First-principles data

formula  symmetry  case  observed  theory  remark  result
Ba2Ca2HgO8Pd3  P4/mmm  -  -  PET-OMat-S (machine-learned potential)  -  volume 17 Å³/atom
C5P3Rb  Amm2  -  -  DFT-PBEsol  -  density of states within about 0.2 eV of the Fermi level 0.114 states/eV per atom
Na3NiO8P2  C2/c  -  -  PBE+U  -  largest spin moment on one atom 1.780 μB
N4Ti3Zr  C2/m  (010) biaxial strain, ε = +1%  -  DFT-PBE  -  longest distance from Ti to its first shell of neighbours 2.274 Å; strain normal to the (010) plane -0.637 %
zinc-blende HgSe  F-43m  +4.5% biaxial strain in the (001) plane  -  vdW-DF-cx  -  lowest optical phonon at the zone centre (negative if imaginary) 103.8 cm⁻¹
InN2Sc  P4/mmm  +1.12% shear deformation between [100] and [001]  -  DFT-PBEsol  -  lowest optical phonon at the zone centre (negative if imaginary) 150.1 cm⁻¹
CdS3SeZn3  R3m  -  -  PBE+D3  -  electron effective mass 0.15 m_e
CFeRuTe  Pmn2_1  -  -  DFT-PBE  not the ground state  density of states within about 0.2 eV of the Fermi level 0.907 states/eV per atom; spin polarisation near the Fermi level -37.78 %; largest spin moment on one atom 1.407 μB
HfO8Sn2Ti  I-42m  -  -  DFT-PBEsol  doubtful  hole mass (harmonic mean over directions) 4.508 m_e
CuGeIn2O6  P-6m2  (11-20) in-plane biaxial strain of +3%, no out-of-plane cell relaxation  -  PBEsol+D3(BJ)  -  theoretical band gap 0.0 eV
4H-SiC  P63mc  -1% biaxial strain in the (10-10) plane  unstrained SiC (4H, P63mc): electron mass = 0.36 m_e (conductivity)  GFN1-xTB (tight binding)  -  electron effective mass 0.54 m_e
SrRuO3  Pnma  -3% uniaxial strain along [001], other dimensions held  -  SevenNet-l3i5 (machine-learned potential)  -  energy relative to the unstrained cell 8.197 meV/atom; uniaxial stress, positive in tension -6.922 GPa
sulvanite-type Cu3Se4Ta  P-43m  uniaxial strain ∥ [111]: +2.4%  -  r2SCAN+D3(BJ)  without LO-TO splitting  highest zone-center phonon 281 cm-1
GeO4Si  Cmmm  -  -  DFT-r2SCAN  -  hole mass (harmonic mean over directions) 1.270 m_e
CaCuGaP2  I-4m2  -  -  PET-OMat-S (machine-learned potential)  without LO-TO splitting  highest zone-center phonon 289 cm-1
InGaAs2  Cm  -  -  DFT-PBE  -  shortest distance from Ga to another atom 2.486 Å
AlB2Sb3  P3m1  -  -  DFT-r2SCAN  doubtful: it includes the strain energy of another functional's geometry  formation energy 0.5 eV/atom
rock-salt CsBr  Fm-3m  -  -  DFT-r2SCAN  -  volume 49 Å³/atom
FeNbO4  I-4m2  -  -  TPSS  not the ground state  largest spin moment on one atom 4.055 μB
AsI2KSr2  P-6m2  -  -  HSE06@PBE  -  theoretical band gap 1.7 eV
erlichmanite (OsS2)  -  -  -  DFT-r2SCAN  -  lowest optical phonon at the zone centre (negative if imaginary) 141.0 cm⁻¹
ClO3Rb  R3m  -  refractive index = 1.572 (powder, at 589 nm, in the basal plane, grain immersion in white light)  PBE+D3(BJ)  -  mean electronic relative permittivity 2.296; long-wavelength refractive index (mean over directions) 1.515; birefringence (extraordinary less ordinary index) -0.117
CrO3Zr  Pnma  -  -  DFT-PBEsol  not the ground state  magnetic moment 0.8 μB/atom
SC16 AsGa  -  (111) biaxial strain, ε = +3%  unstrained AsGa (cubic, F-43m): density = 5307 kg/m³, or 5.307 g/cm³ (single crystal)  DFT (LDA)  -  lattice constant a 6.989 Å; density 5.636 g/cm³; mean distance to the nearest neighbour 2.431 Å; shortest distance from As to its first shell of neighbours 2.418 Å; longest distance from As to its first shell of neighbours 2.541 Å; strain normal to the (111) plane -1.762 %